PBEsol run on rhombohedral ordered In0.2Al0.8N (space group R-3m), (0001) biaxial strain, ε = -0.75% finished: volume per atom = 9.0 Å³ per atom
rev-vdW-DF2 run on tetragonal ordered Ge0.5Sn0.5Se (space group P4mm) finished: volume per atom = 25.8 Å³ per atom
PET-OMAD-S (machine-learned potential) run on Na2TeO3 (space group Pma2), -0.75% uniaxial strain along [100] finished: volume per atom = 15.6 Å³ per atom [experiment: unstrained Na2TeO3 (P21/c): volume = 14.67 Å³/atom (diffraction)]
PET-OMAD-S (machine-learned potential) run on SnO2 (space group P42/nmc) finished: volume per atom = 11.4 Å³ per atom [experiment: SnO2 (P42/mnm): volume = 11.91 Å³/atom (diffraction)]
LDA run on tetragonal Pb2HfNbO6 (space group P4/mmm) finished: volume per atom = 13.2 Å³ per atom
SevenNet-0 (machine-learned potential) run on monoclinic PdNi3SiGe3 (space group Pm) finished: volume per atom = 14.0 Å³ per atom
PET-MAD-S 1.6 (machine-learned potential) run on InAlAsP (space group Pmm2), -2% biaxial strain in the (001) plane finished: volume per atom = 23.7 Å³ per atom
r2SCAN run on Ca5ZnO6 (space group P-6m2) finished: volume per atom = 15.7 Å³ per atom
r2SCAN run on tetragonal ordered Zr0.5Ti0.5N (space group P4/mmm), pressurized to 6 GPa finished: volume per atom = 10.7 Å³ per atom
PBE run on trigonal AuCuSn2 (space group P3m1) finished: volume per atom = 21.4 Å³ per atom
PET-OMat-S (machine-learned potential) run on cubic titanium monosilicide (space group F-43m) finished: volume per atom = 24.3 Å³ per atom
PET-MAD-S 1.6 (machine-learned potential) run on tetragonal NbMoC2 (space group P4/mmm) finished: volume per atom = 10.9 Å³ per atom